DFT results

InAlAs$_{2}$ (#164) / WC / density of states N(E) averaged over approximately E$_{F}$ ± 0.2 eV 0.384 states/eV per atom / average Fermi velocity 6.477 10⁵ m/s
TiTaSi4 (Amm2), (010) surface, 3.5 Å film / r²SCAN+SOC / density of states N(E) averaged over approximately E$_{F}$ ± 0.2 eV 0.737 states/eV per atom
HfTi2N2O (I4mm), (110) surface, 4.3 Å film / revPBE / density of states N(E) averaged over approximately E$_{F}$ ± 0.2 eV 0.525 states/eV per atom
calcium subnitride, (11-20)-oriented film, roughly 9 Å in thickness, outermost Ca sites occupied by Sr / GGA-PBEsol / density of states N(E) averaged over approximately E$_{F}$ ± 0.2 eV 0.378 states/eV per atom
ZrTa$_{2}$C$_{3}$ (#164) / GGA-PBEsol / density of states N(E) averaged over approximately E$_{F}$ ± 0.2 eV 0.287 states/eV per atom
Pb3SiC2 (P3m1) / LDA / density of states N(E) averaged over approximately E$_{F}$ ± 0.2 eV 0.314 states/eV per atom
TaWO$_{4}$ (010) (#65), 14.1 Å thick / r²SCAN (remark: doubtful) / density of states N(E) averaged over approximately E$_{F}$ ± 0.2 eV 0.397 states/eV per atom
TiNbRu$_{2}$, (110)-oriented film, roughly 9 Å in thickness, outermost Ru sites occupied by Ir / GGA-PBE (remark: doubtful) / density of states N(E) averaged over approximately E$_{F}$ ± 0.2 eV 0.600 states/eV per atom
titanium monosilicide, (010)-oriented film, thickness: approx. 8 Å / AM05 / density of states N(E) averaged over approximately E$_{F}$ ± 0.2 eV 0.829 states/eV per atom
AgNiAl (#107) / r²SCAN / density of states N(E) averaged over approximately E$_{F}$ ± 0.2 eV 0.383 states/eV per atom / average Fermi velocity 7.389 10⁵ m/s
beta-BaZn$_{2}$As$_{2}$ (#139) / GGA-PBEsol (remark: doubtful) / density of states N(E) averaged over approximately E$_{F}$ ± 0.2 eV 0.055 states/eV per atom
B27 iron monoboride / GGA-PBE / density of states N(E) averaged over approximately E$_{F}$ ± 0.2 eV 0.784 states/eV per atom / spin polarization near the Fermi level -75.08 % / maximum spin magnetic moment on a single atom 1.197 Bohr magnetons; vs observed: ordered moment = 1.1 μB (for Fe, 4 K, magnetisation)
H-phase Ti$_{2}$AlC / r²SCAN / density of states N(E) averaged over approximately E$_{F}$ ± 0.2 eV 0.321 states/eV per atom
rocksalt lutetium monobismuthide (001) (#225), 15.5 Å thick / revPBE / density of states N(E) averaged over approximately E$_{F}$ ± 0.2 eV 0.137 states/eV per atom
NbMn (10-10) (#166), 5.2 Å thick / LDA (remark: doubtful) / density of states N(E) averaged over approximately E$_{F}$ ± 0.2 eV 1.264 states/eV per atom
TiCoSi (001) (#62), 10.3 Å thick / rev-vdW-DF2 / density of states N(E) averaged over approximately E$_{F}$ ± 0.2 eV 1.094 states/eV per atom
blue gold (AuIn$_{2}$) / r²SCAN / density of states N(E) averaged over approximately E$_{F}$ ± 0.2 eV 0.328 states/eV per atom / average Fermi velocity 12.02 10⁵ m/s
AuSbS$_{2}$ (#99), nanosheet, thickness of 2 layers / PBE+D3(BJ) / density of states N(E) averaged over approximately E$_{F}$ ± 0.2 eV 0.284 states/eV per atom
IrPt (Pmmn), (010) surface, 9.6 Å film / r²SCAN / density of states N(E) averaged over approximately E$_{F}$ ± 0.2 eV 1.424 states/eV per atom